Q: What does DFT-PBEsol give for BeHgS2 [Cm, no. 8] (remark: without LO-TO splitting)?
A: The highest phonon wavenumber at q = 0 (without LO–TO splitting) is 555 cm^-1.

Q: What does DFT-r2SCAN give for Hg2SeTe [R3m, no. 160] (+1.5% equibiaxial strain in (11-20)) (remark: without LO-TO splitting)?
A: The highest phonon wavenumber at q = 0 (without LO–TO splitting) is 163 cm^-1.

As measured, unstrained CN (Pbca) has a highest zone-centre phonon of 2340 cm⁻¹ (20 K, Raman spectroscopy).
Q: What does DFT-PBEsol give for CN [Pnnm, no. 58] (uniaxial [010] strain of +1%) (remark: without LO-TO splitting)?
A: The highest phonon wavenumber at q = 0 (without LO–TO splitting) is 1327 cm^-1.

Q: What does DFT-PBEsol give for Ti3Au [P4/mmm, no. 123] (remark: without LO-TO splitting)?
A: The highest phonon wavenumber at q = 0 (without LO–TO splitting) is 282 cm^-1.

Q: What does rVV10 give for tin telluride [R-3m, no. 166] (using the PtTe cell parameters) (remark: without LO-TO splitting)?
A: The highest phonon wavenumber at q = 0 (without LO–TO splitting) is 189 cm^-1.

Experimentally, ZnSe (F-43m) has a highest zone-centre phonon of 205 cm⁻¹ (zinc blende, powder, 300 K, Raman scattering).
Q: What does Stillinger-Weber (force field) give for zinc selenide (remark: without LO-TO splitting)?
A: The highest phonon wavenumber at q = 0 (without LO–TO splitting) is 338 cm^-1.

Task: estimate the EAM (force field) result for Co2PdPt5 [I4/mmm, no. 139] (uniaxial [001] strain of +1.2%) (remark: without LO-TO splitting).
Answer: highest phonon wavenumber at q = 0 (without LO–TO splitting) 230 cm^-1

Task: estimate the DFT-r2SCAN result for Rb2TlInO4 [P2/m, no. 10] (+1% equibiaxial strain in (010)) (remark: without LO-TO splitting).
Answer: highest phonon wavenumber at q = 0 (without LO–TO splitting) 460 cm^-1

Q: What does DFT-PBEsol give for MgHfRuCu [F-43m] (remark: without LO-TO splitting)?
A: The highest phonon wavenumber at q = 0 (without LO–TO splitting) is 295 cm^-1.

Task: estimate the PET-MAD-S 1.6 (machine-learned potential) result for MgPbSn2Te4 [P2/m, no. 10] (remark: without LO-TO splitting).
Answer: highest phonon wavenumber at q = 0 (without LO–TO splitting) 164 cm^-1

Task: estimate the DFT-r2SCAN result for cadmium germanium phosphide chalcopyrite (-2% equibiaxial strain in (110)) (remark: without LO-TO splitting).
Answer: highest phonon wavenumber at q = 0 (without LO–TO splitting) 398 cm^-1

Q: What does DFT-r2SCAN give for Ta4NiIr7 [C2/m, no. 12] (ε_biax = +2% in the (001) plane, all other strains zero) (remark: without LO-TO splitting)?
A: The highest phonon wavenumber at q = 0 (without LO–TO splitting) is 188 cm^-1.